DFT results

ScInS3 in Cmc21 by HSE06 with spin-orbit coupling → calculated band gap 2.7 eV
La2 O5 Zn2 in Cc, No. 9 by DFT-r2SCAN → calculated band gap 3.3 eV
tin telluride in Pnma, No. 62, start: HSE06 by GW (G0W0 from HSE06) → calculated band gap 0.4 eV [lab value: SnTe (rock salt, Fm-3m): band gap = 0.18 eV]
Hg2CdTe3 in Imm2 by DFT-HSE06 → calculated band gap 0.5 eV